{"formula": "Fe3Ni2", "sg": "P4/mmm", "case": "-0.75% biaxial strain in the (100) plane", "xc": "DFT-PBE", "c [angstrom]": 18.11, "density ρ [g/cm³]": 8.386, "mean nearest-neighbour distance [angstrom]": 2.482, "min. Ni–1NN distance [angstrom]": 2.482, "longest Ni bond length in the first coordination shell [angstrom]": 2.511, "strain perpendicular to the (100) plane [%]": 0.403}
{"formula": "Hg6S3SeTe2", "sg": "P3m1", "xc": "Stillinger-Weber (force field)", "compression modulus [GPa]": 53}
{"formula": "B2 AlNi", "case": "under uniaxial strain of +1% in the [111] direction", "xc": "PET-OMAD-S (machine-learned potential)", "average volume per atom [Å³ per atom]": 12, "lab value": "unstrained AlNi (Pm-3m): volume = 11.96 Å³/atom (diffraction)"}
{"formula": "marshite (CuI)", "xc": "GFN1-xTB (tight binding)", "calculated electronic band gap [eV]": 2.7, "lab value": "band gap = 3.0 eV (approximate)"}